CuCa$_{2}$PbSi$_{2}$O$_{8}$ in P-3m1, lattice fixed to that of BaCa$_{2}$CuSi$_{2}$O$_{8}$ by r2SCAN -> ⟨d$_{NN}$⟩ 1.817 angstrom, average Pb-site bond length (6 nearest neighbors) 2.698 angstrom
BaCoO2 in P4/nmm by PBEsol (remark: not the ground state) -> atomic volume 14.3 Å3/atom [lab value: BaCoO2 (P3121): volume 16.62 Å³/atom (diffraction)]
In2Al2P3Sb in Cm by MACE-MPA-0+D3(BJ) (machine-learned potential) -> elastic-constant Debye temperature T$_{D}$ 307.4 K
HfRb$_{4}$Se$_{4}$ in I-42m, +2.25% (001) biaxial strain by RS-DDH -> calculated smallest valence-to-conduction band gap at the same k-point 4.320 eV
Hg2Ge2SeO in P21/m by PBEsol -> optical transition energy (median) 1.770 eV
rock-salt ScN in Fm-3m, +0.75% (110) biaxial strain by HSE06 -> calculated energy gap 0.89 eV [lab value: unstrained ScN (Fm-3m): band gap 0.9 eV]
W$_{3}$NbS$_{3}$Se$_{5}$ in P3m1 by TPSS (remark: doubtful: it includes the strain energy of another functional's geometry) -> E$_{form}$ -0.69 eV atom⁻¹
HfBaAs$_{2}$O$_{8}$ in P-3m1 by PBEsol -> direction-averaged hole mass m$_{h}$ (harmonic mean) 1.936 m_e, optical transition energy (median) 9.125 eV